Rb2VF4 (rubidium vanadium fluoride) [I4/mmm, tetragonal]
functional: PBEsol+SOC
max. atomic spin moment ms: 2.625 μB
magnitude of the largest atomic orbital magnetic moment: 0.041 μB

Rb2PtO2 [Immm]
functional: r²SCAN
mh* (harmonic average over directions): 1.557 m_0

CaPb2F6 (calcium lead fluoride) [Immm, orthorhombic], in the unit cell of SrPb2F6
functional: AM05
calculated minimum direct energy gap: 4.739 eV

Nb4InAlC2 [P-6m2]
functional: GGA-PBEsol
bulk modulus B0: 180 GPa

InAl3N3P [Amm2, orthorhombic]
functional: PET-OMat-S (machine-learned potential)
formation energy per atom: -0.58 eV/atom

CsRb2BiF6 (cesium rubidium bismuth fluoride) [R3, rhombohedral]
functional: rMS-RPBEl
formation energy per atom: -2.50 eV/atom

intermetallic HfZrCuZn [P4mm, tetragonal]
functional: PET-OMat-S (machine-learned potential)
remark: without LO-TO splitting
highest phonon wavenumber at q = 0 (without LO–TO splitting): 175 cm⁻¹

cubic antiperovskite Sr3GeO [Pm-3m, cubic]
functional: r²SCAN
density: 4.548 g/cc
mean NN distance: 2.731 Å
unit-cell edge length a: 5.044 Å
average distance from the Sr site to its 2 nearest neighbors: 2.522 Å

Sc2AgF8 (scandium silver fluoride) [C2/m, monoclinic]
functional: GGA-PBEsol
formation energy per atom: -3.08 eV/atom

Cu2InBSe4 [I-4, tetragonal]
functional: GGA-PBEsol
mh* (harmonic average over directions): 0.190 m_0
polycrystalline shear modulus in the Voigt-Reuss-Hill approximation: 31.14 GPa
modulus of elasticity (Hill average): 82.41 GPa
maximum phonon frequency at Γ (simulation cell): 528.5 cm⁻¹
ΔH_mix relative to CuInSe2 (I-42d) and CuBSe2 (I-42d): 27.31 meV/atom
Poisson's ratio from the Hill-averaged bulk and shear moduli: 0.323

intermetallic Fe5Ga [C2/m, monoclinic]
functional: MN15-L
magnetic moment: 2.25 μB per atom

intermetallic V2FePd5 [I4/mmm, tetragonal]
functional: GGA-PBEsol
polycrystalline transverse sound velocity: 2.855 km s⁻¹
Debye temperature from elastic constants: 396.7 K

CsRbBi2S4 [C2], +2.4% shear strain between [100] and [010]
functional: PET-OMat-S (machine-learned potential)
energy difference ΔE with respect to the unstrained lattice: 0.370 meV/atom
shearing stress: 0.127 GPa

SrLu2Se4 (strontium lutetium selenide) [Fd-3m, cubic]
functional: r2SCAN+D4
one-third of the trace of the high-frequency dielectric tensor: 5.113
directionally averaged long-wavelength refractive index: 2.261
extraordinary minus ordinary refractive index: 0.000

LaCl2Br [R-3m, rhombohedral]
functional: rVV10
formation energy per atom: -2.40 eV/atom

wurtzite germanium carbide
functional: PBEsol+SOC
calculated minimum direct energy gap: 2.894 eV

Rb2AuCuTe2 (rubidium gold copper telluride) [P-6m2, hexagonal]
functional: r²SCAN
lowest ω_opt(Γ) (< 0 if imaginary): 28.17 cm⁻¹

intermetallic HfPdZn2 [P4/mmm, tetragonal]
functional: r²SCAN
lowest ω_opt(Γ) (< 0 if imaginary): 83.51 cm⁻¹

Ba3P2O8 [R-3m, rhombohedral], [1-100], [11-20] shear strain component = +6.75%
functional: AM05
energy difference ΔE with respect to the unstrained lattice: 6.191 meV/atom
shearing stress: 2.023 GPa

In6AsP2Sb3 [C2/m, monoclinic]
functional: BEEF-vdW
volume per atom: 26.2 Å^3/atom

SrMg2As2 (strontium magnesium arsenide) [I4/mmm, tetragonal]
functional: HSE
calculated bandgap: 1.00 eV

TaMoN2 (tantalum molybdenum nitride) [P321, trigonal]
functional: HSE
calculated bandgap: 0.00 eV

B2NP [P-4m2, tetragonal], +2.4% isotropic strain within the (110) plane
functional: PET-OMat-S (machine-learned potential)
volume per atom: 9.0 Å^3/atom

In3Al2GaSb6 [P31m]
functional: HSE
calculated minimum direct energy gap: 0.765 eV

Mn2OSe [I-42d, tetragonal]
functional: HSE
remark: not the ground state; without LO-TO splitting
highest phonon wavenumber at q = 0 (without LO–TO splitting): 437 cm⁻¹

Cs4ZnAsP [R3m]
functional: r2SCANh
ΔH_mix relative to Cs4ZnAs2 (R-3m) and Cs4ZnP2 (R-3m): 0.640 meV/atom

intermetallic Ta4FeCo [I422, tetragonal]
functional: GGA-PBEsol
elastic tensor component C33: 365.1 GPa
elastic tensor component C44: 66.63 GPa
Poisson's ratio from the Hill-averaged bulk and shear moduli: 0.364
polycrystalline longitudinal elastic wave velocity vl: 4.653 km s⁻¹
polycrystalline transverse sound velocity: 2.150 km s⁻¹
Debye temperature from elastic constants: 291.5 K

BaRh3Ge2 [P6/mmm]
functional: GGA-PBEsol
ρ0λ along c: 9.164 10⁻¹⁶ Ω m²
Poisson's ratio from the Hill-averaged bulk and shear moduli: 0.281
polycrystalline longitudinal elastic wave velocity vl: 5.101 km s⁻¹
polycrystalline transverse sound velocity: 2.817 km s⁻¹
Debye temperature from elastic constants: 357.6 K

BaHgO2 (barium mercury oxide) [P6_3/mmc, hexagonal]
functional: HSE
calculated bandgap: 3.77 eV

Ta [Im-3m], -0.5% biaxial strain in the (111) plane
functional: MS-B86bl
resistivity–mean free path product in the basal plane: 4.135 10⁻¹⁶ Ω m²
ρ0λ along c: 4.105 10⁻¹⁶ Ω m²
energy difference ΔE with respect to the unstrained lattice: 0.771 meV/atom
mean in-plane stress (negative in compression): -1.385 GPa

zinc telluride (ZnTe), at 4 GPa
functional: HSE
calculated bandgap: 2.60 eV
measured: ZnTe (cubic, F-43m) at ambient pressure: band gap = 2.26 eV (300 K)

α2-Ti3Ga
functional: LDA
volume per atom: 15.2 Å^3/atom
measured: volume = 16.54 Å³/atom (diffraction)